{"compound": "TiNbCo₃Al₃", "space_group": "R3̄m", "method": "LDA", "DOS within ~0.2 eV of EF [states/eV per atom]": 0.659}
{"compound": "InAlSb2", "space_group": "R3m", "method": "HSE06@PBE", "remark": "doubtful: differences from other cells or methods may come from unequal k-meshes, smearings or other settings", "calculated minimum vertical band gap [eV]": 1.086}
{"compound": "GeSi2", "space_group": "Cm", "system": "-0.8% uniaxial strain along [010]", "method": "PBEsol", "remark": "doubtful: the gap is so narrow that the bands may be inverted", "harmonic mean of the directional hole effective masses [mₑ]": 0.243}
{"compound": "AlSn", "space_group": "P-6m2", "system": "-3% uniaxial strain along [0001]", "method": "WC", "DOS within ~0.2 eV of EF [states/eV per atom]": 0.386}
{"compound": "AgO", "space_group": "P21/c", "system": "+1.6% biaxial strain in the (001) plane", "method": "HSE06@PBE", "calculated energy band gap [eV]": 0.6, "experimental value": "unstrained AgO (P21/c): band gap = 1.0 eV (lower end of a quoted experimental range)"}
{"compound": "SiGe₅N₈", "space_group": "Pm", "system": "+1.5% shear, axes [010] and [001]", "method": "PBEsol+D3(BJ)", "electron band mass [mₑ]": 0.27}
{"compound": "KTlBr2", "space_group": "P-3m1", "method": "SevenNet-l3i5 (machine-learned potential)", "elastic stiffness constant C44 [GPa]": 8.38}
{"compound": "Ti₂N₂O", "space_group": "Cmc2₁", "method": "PBEsol", "cell volume per atom [Å^3/atom]": 16}
{"compound": "diamond cubic Si", "space_group": "Fd-3m", "method": "rVV10", "νH": 0.209, "empirically predicted hardness HV [GPa]": 9.492, "aggregate compressional wave velocity VP [km/s]": 8.691, "S-wave velocity of the polycrystalline material [km/s]": 5.273, "ΘD (elastic) [K]": 632.6, "experimental value": "Poisson's ratio = 0.27 (298 K), Knoop hardness = 1150 kgf/mm², or 11.28 GPa (cubic, 298 K), longitudinal speed of sound = 9101 m/s, transverse speed of sound = 5.84 km/s (approximate, anisotropic), Debye temperature = 647 K (calorimetric, low-temperature limit, T to 0 K)"}
{"compound": "Mg₄Zn₃O₇", "space_group": "R3m", "system": "under 4 GPa pressure", "method": "PBEsol+D3", "harmonic mean of the directional hole effective masses [mₑ]": 1.216}
{"compound": "L12 Fe₃Ga", "method": "r2SCAN", "remark": "without LO-TO splitting", "highest optical phonon frequency at Γ [cm-1]": 306}
{"compound": "Hf4Ti2SiGeO16", "space_group": "P-4m2", "method": "PET-OMat-S (machine-learned potential)", "bulk modulus B [GPa]": 203}
{"compound": "ScHf2Nb", "space_group": "Pmm2", "system": "-3% biaxial strain in the (001) plane", "method": "SevenNet-0 (machine-learned potential)", "remark": "doubtful: it relaxed to a cell whose proportions differ from the given one's by over 8%", "E(ε) − E(0) [meV per atom]": 6.797, "average in-plane stress (tensile positive) [GPa]": -1.466}
{"compound": "W₂Mo₂SeS₇", "space_group": "Cm", "system": "biaxial ε∥ = +1%, (100) plane", "method": "GFN1-xTB (tight binding)", "E(ε) − E(0) [meV per atom]": 2.226, "average in-plane stress (tensile positive) [GPa]": 2.002}
{"compound": "ScInAl₂O₆", "space_group": "R3", "system": "biaxial ε∥ = +1%, (112̄0) plane", "method": "PBEsol", "cell volume per atom [Å^3/atom]": 10}
{"compound": "Hf₃Pt₂Si₃", "space_group": "Cmcm", "method": "PW91", "remark": "doubtful: it includes the strain energy of another functional's geometry", "heat of formation [eV/atom]": -1.0}
{"compound": "Li2AgAl3O6", "space_group": "C2/m", "method": "PBE", "shortest bond length from Al to its first coordination sphere [Å]": 1.889, "maximum first-shell bond length around aluminum [Å]": 2.008}
{"compound": "SnSi₇C₄Ge₄", "space_group": "P3m1", "method": "PBEsol", "cell length a [Å]": 3.245, "cell length c [Å]": 26.75, "density [g/cm³]": 4.449, "mean nearest-neighbour (NN) spacing [Å]": 2.103}
{"compound": "GaSb (gallium antimonide)", "space_group": "I4̄m2", "system": "under 1.5 GPa pressure", "method": "LDA", "DOS within ~0.2 eV of EF [states/eV per atom]": 0.387, "mean magnitude of the group velocity on the Fermi surface [10⁵ m/s]": 12.04}
{"compound": "AgGaSn", "space_group": "I4mm", "method": "r2SCAN", "remark": "doubtful", "mean magnitude of the group velocity on the Fermi surface [10⁵ m/s]": 11.60}
{"compound": "L10 NiFe", "system": "input structure: Cmmm, No. 65", "method": "MACE-MPA-0 (machine-learned potential)", "heat of formation [eV/atom]": -0.1}
{"compound": "rock-salt cadmium oxide", "method": "r2SCAN", "heat of formation [eV/atom]": -1.3, "experimental value": "formation enthalpy = -60.86 kcal/mol (cubic, 298 K)"}
{"compound": "In₄Al₄P₄Sb₃As", "space_group": "R3m", "method": "PBE", "cell length a [Å]": 8.536, "cell length c [Å]": 20.79, "density [g/cm³]": 4.295, "mean nearest-neighbour (NN) spacing [Å]": 2.492, "shortest bond length from Sb to its first coordination sphere [Å]": 2.638, "maximum first-shell bond length around antimony [Å]": 2.826}
{"compound": "Zn₃HgTe₄", "space_group": "P6₃mc", "method": "PBEsol", "heat of formation [eV/atom]": -0.3}